formula & space group & system & method & remark & result & expt. \\
\hline
In$_{2}$GaPAs$_{2}$ & No. 6 & - & CAM-B3LYP & - & computed direct gap E$_{g}$,dir 2.954 eV; median optical transition energy E$_{med}$ 7.030 eV & - \\
La$_{2}$SnBr$_{2}$ & No. 166 & (0001) in-plane biaxial strain of +2% & HSE06+D3 & - & computed direct gap E$_{g}$,dir 1.002 eV; strain energy E$_{s}$ 5.920 meV/atom; half-trace of the in-plane stress tensor (compression negative) 1.319 GPa & - \\
rhombohedral HgPb3SnTe5 & R3m & - & optB88-vdW & doubtful: the gap is so narrow that the bands may be crossed or inverted & computed direct gap E$_{g}$,dir 0.593 eV & - \\
C$_{10}$H$_{8}$N$_{2}$S & No. 2 & at 1.5 GPa & r²SCAN+D3(BJ)-ATM & - & computed direct gap E$_{g}$,dir 3.338 eV & - \\
C4H20B4Cl2N2O6 & P-1 & at 2 GPa & DFT (LDA) & - & computed direct gap E$_{g}$,dir 3.775 eV & - \\
ordered In$_{0.5}$Al$_{0.5}$S & No. 8 & - & sX-LDA & - & computed direct gap E$_{g}$,dir 1.240 eV & - \\
C$_{6}$H$_{10}$Cl$_{4}$N$_{4}$Sn & No. 2 & - & DFT (LDA) & - & computed direct gap E$_{g}$,dir 1.623 eV & - \\
Ag2HfSe3 & C2/m & - & r²SCAN+rVV10 & - & computed direct gap E$_{g}$,dir 1.075 eV & - \\
CsBrCl2 & P63/mmc & +3% biaxial strain in the (0001) plane, other dimensions held & PBE0 & - & computed direct gap E$_{g}$,dir 4.697 eV & - \\
Ag$_{2}$MgSiO$_{4}$ & No. 82 & at 2 GPa & DD-RSH-CAM & - & computed direct gap E$_{g}$,dir 4.289 eV & - \\
HfPoSe4 & P2/m & - & rVV10 & - & computed direct gap E$_{g}$,dir 0.934 eV & - \\
Cs$_{2}$AgRhF$_{6}$ & No. 225 & - & WC & - & computed direct gap E$_{g}$,dir 1.279 eV & - \\
Sr$_{2}$Bi$_{2}$O$_{2}$Se$_{3}$ & No. 12 & (001) in-plane biaxial strain of -3% & PBEsol+D3(BJ) & - & computed direct gap E$_{g}$,dir 1.406 eV & - \\
Cl & Cmce & - & rev-vdW-DF2 & - & computed direct gap E$_{g}$,dir 2.085 eV & - \\
Cs$_{2}$RbTl$_{3}$I$_{6}$ & No. 12 & - & vdW-DF-C09 & - & computed direct gap E$_{g}$,dir 3.032 eV & - \\
BaSrZnBi$_{2}$ & No. 36 & - & hybrid DFT (HSE06) & - & computed direct gap E$_{g}$,dir 0.417 eV & - \\
Y6MoO12 & R-3 & - & DFT (PBEsol) & - & computed direct gap E$_{g}$,dir 2.364 eV & - \\
Sc6WO12 & R-3 & +1% uniaxial strain along [1-100] & hybrid DFT (HSE06) & - & computed direct gap E$_{g}$,dir 4.856 eV; strain energy E$_{s}$ 0.591 meV/atom; uniaxial stress σ (positive in tension) 1.828 GPa & - \\
TlGaSeTe & No. 160 & - & vdW-DF2 & - & computed direct gap E$_{g}$,dir 0.249 eV & - \\
ZnLi$_{2}$SiTe$_{4}$ & No. 121 & - & hybrid DFT (HSE06) & - & computed direct gap E$_{g}$,dir 1.798 eV & - \\
cubic KTO & - & - & DFT (LDA) & - & computed direct gap E$_{g}$,dir 2.734 eV & smallest direct gap = 4.35 eV (single crystal, spectroscopic ellipsometry) \\
K$_{5}$AuAs$_{2}$ & No. 166 & - & TASK & - & computed direct gap E$_{g}$,dir 2.626 eV & - \\
La$_{2}$S$_{2}$Te & No. 71 & - & hybrid DFT (HSE06) & - & computed direct gap E$_{g}$,dir 3.022 eV & - \\
C2H6N10S2 & P-1 & at 6 GPa & HSE06+D3(BJ) & - & computed direct gap E$_{g}$,dir 2.959 eV & - \\
Ga$_{7}$P$_{2}$As$_{3}$Sb$_{2}$ & No. 8 & at 0.5 GPa & hybrid DFT (HSE06) & - & computed direct gap E$_{g}$,dir 0.982 eV; median optical transition energy E$_{med}$ 4.557 eV & - \\
Li2SrNb2O7 & I4/mmm & - & DFT (r2SCAN) & - & computed direct gap E$_{g}$,dir 2.465 eV & - \\
IrSbP & P21/c & +0.8% biaxial strain in the (001) plane & hybrid DFT (HSE06) & - & computed direct gap E$_{g}$,dir 1.525 eV; strain energy E$_{s}$ 2.825 meV/atom; half-trace of the in-plane stress tensor (compression negative) 3.136 GPa & - \\
Hf$_{4}$ZrSSe$_{9}$ & No. 8 & - & rev-vdW-DF2 & - & computed direct gap E$_{g}$,dir 0.519 eV & - \\
RbSbTe2 & R3m & - & DFT (PBEsol) & - & computed direct gap E$_{g}$,dir 1.178 eV & - \\
Sb2S2Se & R3m & - & HSE06+D3(BJ) & - & computed direct gap E$_{g}$,dir 0.511 eV; hole conductivity effective mass (directional harmonic mean) 0.338 mₑ & Sb2S2Se (alloy, Pnma): band gap = 1.42 eV (film, optical transmission) \\
ordered Cd$_{0.75}$Hg$_{0.25}$S & No. 38 & - & DD-PBE0 & - & computed direct gap E$_{g}$,dir 1.617 eV; median optical transition energy E$_{med}$ 6.206 eV & - \\
rhombohedral aluminum carbide & - & sheared by +1.12% between the [0001] and [11$\bar{2}$0] axes & DD-RSH-CAM & - & computed direct gap E$_{g}$,dir 3.034 eV & - \\